Calculated properties

crystal & system & method & a-axis lattice constant [Å] & c-axis length [Å] & theoretical density [g/cc] & average nearest-neighbor distance ⟨d$_{NN}$⟩ [Å] & shortest bond length from Sb to its first coordination sphere [Å] & longest Sb bond length in the first coordination shell [Å] & measured \\
\hline
tetradymite-type Sb$_{2}$SeTe$_{2}$ & 4 GPa & r2SCAN+D3(BJ) & 4.113 & 28.85 & 6.809 & 2.941 & 2.939 & 2.948 & Sb2SeTe2 (R-3m) at ambient pressure: a = 4.188, c = 29.937 Å (302 K, diffraction) \\